| formula | space group | theory | remark | volume per atom [Å³/atom] | measured |
|---|---|---|---|---|---|
| Ca2LaYAl4Si4 | C2/m | HISS | - | 22 | - |
| AuAlClBr3 | P1 | rVV10 | - | 31 | - |
| ZnCd3SSeTe2 | Pm | SevenNet-l3i5 (machine-learned potential) | - | 30 | - |
| ScCuS2 | P3m1 | vdW-DF2 | - | 20 | volume 18.40 Å³/atom (diffraction) |
| Y2ScC | C2/c | r²SCAN+SOC | - | 24 | - |
| Cu2ZrS3 | C2/m | DFT-r2SCAN | - | 19 | - |
| monoclinic YbHO2 | - | DFT-HSE06 | - | 10 | - |
| Cu2Fe2Co2SnGe3 | Pmm2 | DFT-r2SCAN | doubtful | 14 | - |
| LaYCu2S2Te2 | Pc | DFT-HSE06 | - | 23 | - |
| BaPb3 | R-3m | DFT-PBEsol | - | 32 | - |
| Ti4CuNiAl6 | P-3m1 | DFT-HSE06 | doubtful | 15 | - |
| B2 SmRh | - | DFT-PBEsol | - | 20 | volume 20.78 Å³/atom (diffraction) |
| Bi3Sb2Te2 | C2/m | DFT-PBEsol | - | 34 | - |
| Fe4Rh5Zn | P4/mmm | r²SCAN+rVV10 | - | 13 | - |
| BaAgSF | P4/nmm | DFT-PBEsol | - | 20 | - |
| WS3 | Pm-3m | PET-OMAD-S (machine-learned potential) | - | 25 | - |
| W3Sn | Pm-3n | DFT-PBEsol | - | 16 | - |
| Ge2Si5C | I-4 | LAK | - | 18 | - |
| YScAlInN4 | P2/m | DFT-HSE06 | - | 12 | - |
| PbSn4STe4 | I4/mmm | DFT-PBEsol | - | 30 | - |
| Sr2NiAuAl4 | Pm | DFT-PBEsol | - | 21 | - |
| Sc4Sb3S | Cmmm | DFT-r2SCAN | - | 24 | - |
| TlZnCl3 | C2/m | DFT-r2SCAN | - | 28 | - |
| La6NO5 | C2/m | DFT-r2SCAN | - | 17 | - |